DFT results

Na₂H₄AlO₄Cl in No. 129 was studied in GW (G0W0 from r²SCAN), where its theoretical direct band gap equals 7.813 eV.
B4P3As in I-42m (-3% uniaxial strain along [001], other dimensions held) was studied in DFT-PBEsol, where its theoretical direct band gap equals 0.826 eV.
Within DSH, Sc₅Ga₃N₈ in No. 21 is found to have a theoretical direct band gap of 2.390 eV.
C₆H₄BrNO in No. 4 (under 8 GPa) was studied in B3LYP, where its theoretical direct band gap equals 2.635 eV.
Within B3LYP, BePbHgSe₃ in No. 8 (at the lattice parameters of BeCdHgSe₃) is found to have a theoretical direct band gap of 2.678 eV.
Ca3SiO in Pnma (-2.25% uniaxial strain along [100]) was studied in hybrid DFT (HSE06), where its theoretical direct band gap equals 0.584 eV, its strain energy equals 4.429 meV per atom and its uniaxial stress σ (positive in tension) equals -2.953 GPa. Measurements on unstrained Ca3SiO (Pnma) find a band gap of 0.87 eV (powder, diffuse reflectance).
Within rSCAN, carbon dioxide (CO₂) in No. 136 (under 2 GPa) is found to have a theoretical direct band gap of 7.998 eV.
Within r²SCAN+rVV10, C5FeO5 in C2/c (+2% biaxial strain in the (001) plane, other dimensions held) is found to have a theoretical direct band gap of 3.904 eV.